r2SCAN+rVV10 with independent particles and HSE06's gap, at long wavelengths run on monoclinic Sn3O4 (P2_1/c, no. 14) finished: IPA birefringence Δn(0) in the static limit = 0.115, static refractive index in the independent-particle approximation = 2.34
r2SCAN+rVV10 run on Cs2SnSe3 (C2/m) finished: total magnetic moment per atom = 0.00 μB per atom
DFT-PBEsol run on Nb2SnSb3 (Fmm2) finished: ρph(300 K) along the most conductive axis = 40.35 μΩ·cm, ρ_max/ρ_min over crystal directions = 1.43, Ziman resistivity ρe-ph at T = 77 K = 7.02 μΩ·cm, phonon-limited temperature coefficient of resistivity α (300 K) = 0.36 % per K, τ_Drude(300 K) = 9.9 fs, unscreened plasma energy ħω_p calculated with the PBEsol functional = 3.30 eV
DFT (r2SCAN) run on stannite Cu2MnSnSe4 (I-42m, no. 121) finished: maximum on-site magnetic moment = 4.26 μB, net magnetization = 0.00 T, ferromagnetic stabilization energy relative to the lowest competing magnetic order = -13 meV per magnetic atom
DFT (r2SCAN) run on monoclinic SmVO4 (P2_1/c, no. 14) finished: G = 48 GPa
DFT (r2SCAN) run on cubic TmAg2Zn (Fm-3m, no. 225) finished: ΔEf = -0.24 eV/atom
isotropic Eliashberg theory in PBEsol run on PtCuAl4 (P4/mmm) finished: superconducting Tc within the isotropic approximation to Eliashberg theory = 0.0 K
DFT (r2SCAN) run on WAlB (Cmcm) finished: ρph(300 K) along the most conductive axis = 11.70 μΩ·cm, ρ_max/ρ_min over crystal directions = 4.87, Ziman resistivity ρe-ph at T = 77 K (r²SCAN) = 2.41 μΩ·cm, r2SCAN relative temperature coefficient of the electron-phonon resistivity, d(ln ρ)/dT, at 300 K = 0.41 % per K, τ_Drude (300 K, r2SCAN) = 20.2 fs, ħω_p (r²SCAN) = 3.50 eV
DFT (r2SCAN) run on orthorhombic ZrV2O7 (Pnnm, no. 58) finished: theoretical density = 2.72 g cm⁻³, formation energy with respect to competing phases = -36 meV/atom, cohesive energy = 6.38 eV/atom; vs experimental value: ZrV2O7 (cubic, Pa-3): density = 3.0223 g/cm³ (ceramic, 300 K, XRD Rietveld refinement)
DFT (r2SCAN) run on Mn2BiSb (P-6m2) finished: total magnetic moment per atom = 1.93 μB per atom
DFT (r2SCAN) run on rhombohedral Sr2Mg(BO3)2 (R-3m, no. 166) finished: theoretical Eg^dir = 5.19 eV; vs experimental value: Sr2Mg(BO3)2 (C2/m): optical gap = 7.21 eV (single crystal, UV cut-off edge in transmission)
r2SCAN+rVV10 run on rhombohedral Bi2InSe4I (R3m, no. 160) finished: mean atomic volume = 31.4 Å3/atom
DFT (r2SCAN) run on triclinic Ti2SeS2 (P-1, no. 2) finished: theoretical density = 4.25 g cm⁻³, cohesive energy = 5.09 eV/atom, Fermi-level density of states = 0.461 per eV per atom
DFT (r2SCAN) run on CaTe3 (Im-3m) finished: mean atomic volume = 33.0 Å3/atom
DFT (r2SCAN) run on tetragonal Cs2CaSnH6 (P4mm, no. 99) finished: formation energy with respect to competing phases = 122 meV/atom
PET-OMAD, harmonic (on a structure that the potential relaxed and DFT didn't) run on tetragonal Ag2BaTe2 (I4/mmm, no. 139), element: Ag finished: lowest Γ-point optical phonon frequency from a machine-learned potential (negative if imaginary) = 54 cm-1, MLIP highest zone-center phonon frequency without the non-analytical correction = 125 cm-1, minimum phonon frequency over cell-doubling q-points with a machine-learned interatomic potential (negative values denote imaginary frequencies) = 26 cm-1, MLIP minimum phonon frequency ω_min (negative if imaginary, otherwise 0) = 0 cm-1, highest phonon wavenumber calculated with a machine-learning force field = 136 cm-1, MLIP-predicted mean phonon wavenumber = 79 cm-1
r2SCAN+rVV10 with independent particles and HSE06's gap, where absorption reaches 1 per μm run on Li11Si6As5Te22 (C2), gap: HSE06, wavelength: 589, thickness: 30 (remark: by direct transitions alone, 0.17 eV above the indirect gap) finished: E(α = 1 μm⁻¹) = 1.74 eV
r2SCAN+rVV10 run on orthorhombic NaAlI4 (Pmn2_1, no. 31) finished: lowest optical phonon frequency at Γ = 19 cm-1, maximum phonon frequency ω_max at Γ (with NAC) = 366 cm-1
DD-RSH-CAM with spin-orbit coupling run on rhombohedral KLa5Ti5O18 (R3, no. 146) finished: theoretical electronic band gap = 5.09 eV
DFT (r2SCAN) run on rhombohedral Hf6Al7 (R-3m, no. 166) finished: total magnetic moment per atom = 0.00 μB per atom
r2SCAN+rVV10 run on orthorhombic Cs2MnTe2 (Ibam, no. 72) finished: theoretical density = 4.47 g cm⁻³, formation energy with respect to competing phases = -33 meV/atom, cohesive energy = 3.12 eV/atom
DFT (r2SCAN) run on tetragonal Y3InH4 (P4/mmm, no. 123) finished: total magnetic moment per atom = 0.00 μB per atom
DFT (r2SCAN) run on monoclinic Ba2GeTe4 (P2_1/m, no. 11) finished: theoretical density = 5.23 g cm⁻³, formation energy with respect to competing phases = 25 meV/atom, cohesive energy = 3.68 eV/atom
phonons at Γ and the response to a field (r2SCAN) run on trigonal CaAlSiH (P3m1, no. 156), temperature: 300, bands: hse06, carriers: holes, doping: 19 finished: static dielectric constant εs (AMSET input) = 20.8, polar phonon effective energy ħω_eff = 41 meV
hybrid DFT (HSE06) run on rhombohedral GeSbAsSe4 (R3m, no. 160) finished: theoretical Eg^dir = 0.53 eV
PET-OMat, anharmonic (SCPH), on a structure that the potential relaxed and DFT didn't run on tetragonal LiLaBe4C4 (P4/mmm, no. 123), temperature: 300 finished: MLIP-based SCPH lowest static phonon frequency of the superlattice at 300 K = -7 cm-1, static frequency of the softest cell-doubling mode at 300 K (SCPH, machine-learned potential) = -7 cm-1, σ^A(300 K) from SCPH using an ML potential = 0.30, vibrational free energy F_vib at T = 300 K (SCPH, ML potential) = 70.3 meV/atom, dynamical stabilization temperature (SCPH, machine-learned potential) = 380 K
r2SCAN+rVV10 run on orthorhombic MnSbS2Cl (Pnma, no. 62) finished: electron band mass = 0.55 m0
the learned potential PET-MAD, at its own relaxed structure and not DFT's run on Y4CuS3 (Pm-3m) finished: mean atomic volume of the MLFF-optimized structure = 21.79 Å3/atom, MLIP formation energy (MLIP-relaxed structures) = -1.748 eV/atom, MLIP energy above competing phases (MLIP-relaxed structures) = 36 meV/atom
hybrid DFT (HSE06) run on orthorhombic KBaInAs2 (Ima2, no. 46) finished: theoretical Eg^dir = 1.80 eV, theoretical density = 4.42 g cm⁻³
r2SCAN+rVV10, from the optical spectrum run on cubic Zr2CdTe (Fm-3m, no. 225) finished: free-carrier plasma energy = 4.23 eV
DFT (r2SCAN) run on tetragonal Mg3Pt (I4/mcm, no. 140) finished: theoretical density = 6.21 g cm⁻³, cohesive energy = 3.21 eV/atom, Fermi-level density of states = 0.314 per eV per atom
r2SCAN, for the best-conducting or the mean polarisation run on cubic Pd2InAl (Fm-3m, no. 225) finished: lowest plasmon energy for the most conductive or the average polarisation = 2.21 eV